Calculated properties

Crystal & Space group & Case & Theory & Remark & Result & measured \\
\hline
hexagonal CsLiS & P$\bar{6}$m2 & - & PBEsol+D3 & - & computed direct band gap 2.496 eV & - \\
orthorhombic PbTiO$_{3}$ & Imma & - & HSE06 & - & computed direct band gap 3.219 eV & - \\
rhombohedral Mg$_{3}$Pb$_{4}$S$_{7}$ & R$\bar{3}$m & uniaxial strain ε = +0.75% along [0001] & optB86b-vdW & doubtful: the gap is so narrow that the bands may be crossed or inverted & computed direct band gap 0.978 eV & - \\
monoclinic ordered CaSn$_{0.5}$Ge$_{0.5}$Se$_{2}$ & P2/m & - & DD-PBE0 & - & computed direct band gap 1.459 eV & - \\
monoclinic TeS$_{2}$ & C2 & under biaxial strain of +1.2% in the (100) plane & GW (G0W0 from r2SCAN) & - & computed direct band gap 2.124 eV & - \\
KSc2NbO6 & R3 & on the lattice of KLu2NbO6 & HSE06 & - & computed direct band gap 5.061 eV & - \\
Mn2SnS4 & Cmmm & +2.25% shear strain between [010] and [100] & r²SCAN & - & computed direct band gap 1.041 eV & - \\
monoclinic Zr$_{2}$Te$_{3}$SeCl$_{4}$ & Cm & sheared by +1.5% between the [100] and [010] axes & HSE06 & - & computed direct band gap 1.778 eV; strain energy 0.598 meV atom⁻¹; tangential stress 0.337 GPa & - \\
cubic KTaO$_{3}$ & Pm$\bar{3}$m & sheared by +1.2% between the [001] and [110] axes & rev-vdW-DF2 & - & computed direct band gap 2.708 eV & unstrained KTaO3 (Pm-3m): smallest direct gap = 4.35 eV (single crystal, spectroscopic ellipsometry) \\
rhombohedral In$_{7}$P$_{5}$As$_{2}$ & R3m & - & HSE06 & - & computed direct band gap 0.873 eV & - \\
cubic NaBaScWO$_{6}$ & F$\bar{4}$3m & - & B1WC & - & computed direct band gap 3.613 eV & - \\
rhombohedral CdIn$_{2}$HfO$_{6}$ & R3 & cell parameters taken from CdIn$_{2}$GeO$_{6}$ & r²SCAN & - & computed direct band gap 3.160 eV & - \\
trigonal CsAu$_{3}$Se$_{2}$ & P$\bar{3}$m1 & - & HSE06 & - & computed direct band gap 3.310 eV & - \\
monoclinic BaAg$_{2}$TiF$_{8}$ & P2/m & under biaxial strain of +1.5% in the (100) plane & HSE06 & - & computed direct band gap 3.936 eV & - \\
monoclinic Li$_{2}$LaLuTe$_{4}$ & P2/m & - & r²SCAN & - & computed direct band gap 1.462 eV & - \\
monoclinic ordered Mg$_{0.5}$Hg$_{0.5}$Se & C2/m & - & evGW@r2SCAN & - & computed direct band gap 2.730 eV & - \\
rhombohedral ordered AlP$_{0.4}$As$_{0.2}$Sb$_{0.4}$ & R3m & under biaxial strain of -2% in the (0001) plane & MGGAC & - & computed direct band gap 1.691 eV & - \\
tetragonal LaSeF & - & - & RS-DDH & - & computed direct band gap 2.249 eV & band gap = 2.2 eV \\
monoclinic ordered HfS$_{1.25}$Se$_{0.75}$ & Pm & - & HSE06 & - & computed direct band gap 1.535 eV & - \\
orthorhombic Be$_{2}$CdSSe$_{2}$ & Cmc2$_{1}$ & cell parameters taken from Be$_{2}$ZnSSe$_{2}$ & vdW-DF-cx & - & computed direct band gap 2.826 eV & - \\
orthorhombic MgCd$_{2}$Te$_{3}$ & Cmc2$_{1}$ & uniaxial strain ε = -2.25% along [001] & HSE06 & - & computed direct band gap 2.144 eV & - \\
InAl2NP2 & I-4m2 & +0.75% shear strain between [100] and [001] & B3LYP & - & computed direct band gap 1.550 eV & - \\
tetragonal ordered Mg$_{0.5}$Cd$_{0.5}$Te & P$\bar{4}$m2 & under biaxial strain of +1.5% in the (001) plane & HSE06 & - & computed direct band gap 2.226 eV & - \\
orthorhombic ordered Sn$_{0.5}$Ge$_{0.5}$O$_{2}$ & P2$_{1}$2$_{1}$2 & - & HSE06 & - & computed direct band gap 3.363 eV & - \\